compound; symmetry; case; method; remark; result; expt.
rhombohedral Sn2Pb3Se4Te; R3m, #160; -; HISS; -; mean electron mass 0.18 electron masses; -
hexagonal Ag5La; P6/mmm, #191; -; HSE; -; lowest optical phonon at the zone centre (negative if imaginary) 21.31 cm⁻¹; -
r-boron nitride; -; uniaxial [11-20] strain of +3%; TPSSh; -; calculated band gap 4.85 eV; unstrained BN (3-layer polytype, R3m): optical gap = 5.95 eV (8 K, micro-photoluminescence)
trigonal VZr2C2N; P-3m1, #164; -; AM05; doubtful: it includes the strain energy of another functional's geometry; energy of formation -1.06 eV per atom; -
BeAg2I3Br; Cm; -; PET-OMAD-S (machine-learned potential); -; "shear modulus (Hill average) 5.57 GPa; Young's modulus (Hill average) 14.93 GPa; highest zone-centre vibration of the computed cell 475.6 cm⁻¹; energy of mixing from BeAg2I4 and BeAg2Br4 in the I-42m structure 0.382 meV/atom; Poisson's ratio (Hill average) 0.341; longitudinal speed of sound in a polycrystal 2.139 km/s"; -
MgZnGa; F-43m; -; GGA-PBEsol; without LO-TO splitting; top optical phonon 238 cm⁻¹; -
orthorhombic Al5P3Se3; Pmm2, #25; -; r²SCAN; -; "lowest optical phonon at the zone centre (negative if imaginary) 56.50 cm⁻¹; mean lattice thermal conductivity at 300 K 16.08 W/(m K); mean lattice thermal conductivity at 300 K with a single isotope of each element 17.10 W/(m K)"; -
monoclinic FeCaOTe; P21/m, #11; -; GGA-PBEsol; -; volume 19.3 Å³ per atom; -
CaHgZn2Te4; I-4; -; GGA-PBEsol; -; elastic Debye temperature 136.7 K; -
tetragonal ordered Sn0.5Si0.5O2; I-4, #82; +1.5% (001) biaxial strain; PBEsol+D3(BJ); -; calculated band gap 3.68 eV; -
monoclinic AuKCsP; P21/m, #11; -; r2SCAN+D3(BJ)-ATM; -; highest zone-centre vibration of the computed cell 312.4 cm⁻¹; -
cubic TaAlPb2O6; Fm-3m, #225; -; HLE17; -; hole mass (harmonic mean over directions) 0.560 m_e; -